{"formula": "NiCoPd8Fe6", "sg": "Cmmm", "xc": "SevenNet-l3i5 (machine-learned potential)", "volume [Å³/atom]": 13.7}
{"formula": "NbRuAu", "sg": "Cmcm", "xc": "MACE-MPA-0 (machine-learned potential)", "volume [Å³/atom]": 16.6}
{"formula": "AuPtNb10", "sg": "P-1", "xc": "HSE03", "volume [Å³/atom]": 17.6}
{"formula": "Zn4Rh2GeSi", "sg": "P-6m2", "xc": "r2SCAN", "volume [Å³/atom]": 14.8}
{"formula": "Co3SiGe3", "sg": "Cm", "xc": "SG4", "volume [Å³/atom]": 13.2}
{"formula": "Zr4N4AtI3", "sg": "Fmm2", "xc": "r2SCAN+D3(BJ)", "volume [Å³/atom]": 24.6}
{"formula": "wurtzite GaSb", "sg": "P63mc", "xc": "r2SCAN", "volume [Å³/atom]": 28.8}
{"formula": "Pd6TiZr", "sg": "P63/mmc", "xc": "r2SCAN+SOC", "volume [Å³/atom]": 15.4}
{"formula": "GaRhZr4", "sg": "I422", "xc": "PBEsol", "volume [Å³/atom]": 19.3}
{"formula": "Ga2AlNi6Y6", "sg": "Immm", "xc": "PBEsol", "volume [Å³/atom]": 17.9}
{"formula": "Ni3Cs2S4", "sg": "Fmmm", "xc": "TM", "volume [Å³/atom]": 23.2}
{"formula": "RuLaMg", "sg": "P-62m", "xc": "r2SCAN", "volume [Å³/atom]": 22.0}
{"formula": "MgKSbCl6", "sg": "P312", "xc": "r2SCAN", "volume [Å³/atom]": 29.7}
{"formula": "AlPt2Ba2", "sg": "R-3m", "xc": "r2SCAN+D3(BJ)", "volume [Å³/atom]": 32.2}
{"formula": "CrMo2", "sg": "P-3m1", "xc": "SOGGA", "volume [Å³/atom]": 14.0}
{"formula": "BaGe2 (barium digermanide)", "sg": "P6/mmm", "xc": "HISS+SOC", "volume [Å³/atom]": 27.9, "expt.": "BaGe2 (I41/amd): volume = 27.93 Å³/atom (diffraction)"}
{"formula": "Hg2Cd2ZnSe2Te3", "sg": "Cm", "xc": "r2SCAN", "volume [Å³/atom]": 31.4}
{"formula": "AlWMoTa", "sg": "I4/mmm", "xc": "OFR2", "volume [Å³/atom]": 16.0}
{"formula": "W5Ta4Ti", "sg": "P4/mmm", "xc": "PBEsol", "volume [Å³/atom]": 16.3}
{"formula": "CdTe", "sg": "P42/mnm", "xc": "r2SCAN", "volume [Å³/atom]": 37.1, "expt.": "CdTe (F-43m): volume = 34.01 Å³/atom (diffraction)"}
{"formula": "Sc2LiAlGa", "sg": "Pmc21", "xc": "r2SCAN", "volume [Å³/atom]": 19.7}
{"formula": "Cu8GaSi2", "sg": "Immm", "xc": "HSE06", "volume [Å³/atom]": 12.7}
{"formula": "Ti2SSe2Te", "sg": "Pm", "xc": "rev-vdW-DF2", "volume [Å³/atom]": 22.4}
{"formula": "Mn2Fe2Pd3", "sg": "Imm2", "xc": "r2SCAN", "remark": "doubtful: it relaxed to a cell whose proportions differ from the given one's by over 8%", "volume [Å³/atom]": 14.2}
{"formula": "In6Te2SeS12", "sg": "I4/m", "xc": "PET-OMat-S (machine-learned potential)", "volume [Å³/atom]": 27.7}
{"formula": "Bi4Li3La3", "sg": "I-43d", "xc": "SCAN+rVV10", "volume [Å³/atom]": 26.2}
{"formula": "Mn4Co5Cu3Al4", "sg": "P-43m", "xc": "MACE-MPA-0 (machine-learned potential)", "volume [Å³/atom]": 12.2}
{"formula": "ZrSiGe", "sg": "Pm", "xc": "r2SCAN+SOC", "volume [Å³/atom]": 17.5}
{"formula": "W5Mo", "sg": "P4/mmm", "xc": "r2SCAN", "volume [Å³/atom]": 15.9}
{"formula": "AsSeCl", "sg": "P3m1", "xc": "rVV10", "volume [Å³/atom]": 24.7}
{"formula": "Sn4CuLa2", "sg": "Pm", "xc": "PBEsol", "volume [Å³/atom]": 25.7}
{"formula": "PdBa2S", "sg": "Imma", "xc": "PET-OMAD-S+D3(BJ) (machine-learned potential)", "volume [Å³/atom]": 30.7}